Computed values

DD-RSH-CAM with spin-orbit coupling gives cubic CsSnCl3 a theoretical energy gap of 1.2 eV. As measured, CsSnCl3 (Pm-3m) has a band gap of 2.83 eV (cubic perovskite, powder, 300 K, UV-visible diffuse reflectance).
DD-r²SCANH with spin-orbit coupling gives CsMg4P3 (space group P4/mmm) a theoretical energy gap of 2.5 eV.
r²SCAN gives Y2Pt3Si (space group P-1) (no spin) a theoretical energy gap of 0.0 eV.
HSE gives CsSr2Cl5 (space group I4/mcm, #140) a theoretical energy gap of 6.8 eV.
r²SCAN+rVV10 predicts that Ba2EuO3 (space group P-3m1, #164) has a theoretical energy gap of 0.0 eV.
r²SCAN+rVV10 gives BaPtN (space group Cmcm, #63) a theoretical energy gap of 0.0 eV.
r²SCAN+rVV10 predicts that TlTaN2Br6 (space group I-4m2, #119) has a theoretical energy gap of 2.0 eV.
DD-r²SCANH with spin-orbit coupling gives GaTa(BO3)2 (space group R-3) a theoretical energy gap of 5.0 eV.
r²SCAN predicts that SrNi5Si2P (space group Cmcm) has a theoretical energy gap of 0.0 eV.
r²SCAN predicts that 2H-AuAlO2 (space group P63/mmc) has a theoretical energy gap of 1.0 eV.
HSE predicts that Sb2Se2S (space group R-3m, #166) has a theoretical energy gap of 0.3 eV. Experimentally, Sb2Se2S (alloy, Pnma) has a band gap of 1.25 eV (nanostructure, optical absorption).
GGA-PBE predicts that CsOH·4H2O (space group P1, #1) has a theoretical energy gap of 4.2 eV.